First-principles data

formula; space group; expt.; theory; cell volume per atom [Å³ per atom]
bcc iron; Im-3m, no. 229; volume = 11.64 Å³/atom (10 K, diffraction); DFT-LDA; 10.5